First-principles data

PET-OMAD-S (machine-learned potential) gives rhombohedral BaIrRh2In4 in R-3m ((11-20) plane strained biaxially by +4.5%) a total energy per atom referenced to zero strain of 27.95 meV per atom and a ⟨σ_∥⟩ (tension positive) of 3.999 GPa.

GGA-PBEsol predicts that cubic FeIr3 in Pm-3m ((111) plane strained biaxially by +1.5%) has a density of states within about 0.4 eV of the Fermi energy of 1.122 states/eV per atom, a maximum local spin moment of 2.407 Bohr magnetons, a total energy per atom referenced to zero strain of 12.53 meV per atom and a ⟨σ_∥⟩ (tension positive) of 9.692 GPa.

TPSS predicts that tetragonal V2Se in P4/nmm (+2.4% strain along the [001] axis, no transverse cell relaxation) has a density of states within about 0.2 eV of the Fermi energy of 0.846 states/eV per atom.

PBEsol+SOC predicts that orthorhombic Fe2Pd3Pt2Ni in Amm2 has a net magnetization of 0.95 Bohr magnetons per atom.

GGA-PBEsol gives TlCu3Se2 in C2/m (+3% biaxial strain in the (001) plane) a volume per atom of 19.2 A^3/atom.

PBEsol+D3(BJ) predicts that CClN in Pmmn (at 4.5 GPa) (remark: without LO-TO splitting) has a highest phonon wavenumber at q = 0 (without LO–TO splitting) of 2229 cm-1. Measurements on CClN (Pmmn) at ambient pressure find a highest zone-centre phonon of 2210 cm⁻¹ (polycrystal, 78 K, Raman).

MACE-MPA-0 (machine-learned potential) gives orthorhombic ordered ZrNbAl0.5Ga0.5 in Imma a volume per atom of 19.5 A^3/atom.

HSE06+D3 predicts that triclinic C7H3ClN2O2 in P-1 has a volume per atom of 12.7 A^3/atom. In the lab, C7H3ClN2O2 (P-1) shows a volume of 12.91 Å³/atom (294 K, diffraction).

r²SCAN gives tetragonal WNbO4 in I41md a density ρ of 8.208 g/cm³, a mean nearest-neighbor separation of 1.997 angstrom, an a-axis length of 6.942 angstrom, a c of 5.722 angstrom and an average distance from the Nb site to its 6 nearest neighbors of 2.071 angstrom.

r²SCAN gives tetragonal Ca2Mg5Si3 in P4mm a volume per atom of 22.6 A^3/atom.

r²SCAN predicts that cubic Ni2AuSn in F-43m has an E_form of 0.08 eV per atom.

r²SCAN gives tetragonal CaCu6Si2 in P4/mmm a K_0 of 119 GPa.

rVV10 predicts that monoclinic ordered ZnTe0.375Se0.625 in Cm has a Voigt–Reuss–Hill shear modulus of 14.91 GPa, a polycrystalline Young's modulus (Hill) of 37.91 GPa and a ν_VRH of 0.271.

PBEsol+DMFT predicts that monoclinic CuAsS4 in C2/m has a maximum PM-phase persistent d-shell moment of 0.000 Bohr magnetons, a max. d-shell μ_inst of 0.420 Bohr magnetons and a mass enhancement m*/m of 1.001.

N12 predicts that SrRuTeO6 in P312 has a net magnetization of 0.22 Bohr magnetons per atom.

r²SCAN gives monoclinic RuPt5 in C2/m (under 16 GPa pressure) a volume per atom of 14.3 A^3/atom.

MACE-MPA-0 (machine-learned potential) predicts that Co5Ni3 in I-4m2 has an elastic stiffness constant C44 of 152.0 GPa, a ν_VRH of 0.275, a longitudinal sound speed in the polycrystalline material of 6.481 km s⁻¹, a polycrystalline shear wave velocity of 3.608 km s⁻¹ and a Debye temperature from elastic constants of 538.6 K.

HSE predicts that Ti5Al2C3 in R-3m (+1% uniaxial strain along [11-20]) has a density of states within about 0.2 eV of the Fermi energy of 0.226 states/eV per atom, a total energy per atom referenced to zero strain of 1.398 meV per atom and a tension-positive uniaxial stress of 3.441 GPa.

PET-MAD-S 1.6 (machine-learned potential) predicts that Ge2Si in I4/mmm (started as I4/mmm) (remark: doubtful: it relaxed to a cell whose proportions differ from the given one's by over 8%) has a volume per atom of 19.2 A^3/atom.

r²SCAN+rVV10 predicts that trigonal Zr2TiSe6 in P-31m has a volume per atom of 24.5 A^3/atom.

DFT-LDA predicts that tetragonal Fe2WCSn in P4/mmm has a density of states within about 0.2 eV of the Fermi energy of 0.983 states/eV per atom, a spin polarization ratio near the Fermi energy of -24.16 % and a maximum local spin moment of 1.225 Bohr magnetons.

r²SCAN gives tetragonal Ca2TiO4 in P4122 a calculated band-gap energy of 3.71 eV.

GGA-PBEsol predicts that Mg2TiPb in P4/mmm has a calculated band-gap energy of 0.00 eV.

SevenNet-l3i5 (machine-learned potential) predicts that tetragonal NaAlSiTe4 in I-4 (remark: without LO-TO splitting) has a highest phonon wavenumber at q = 0 (without LO–TO splitting) of 379 cm-1.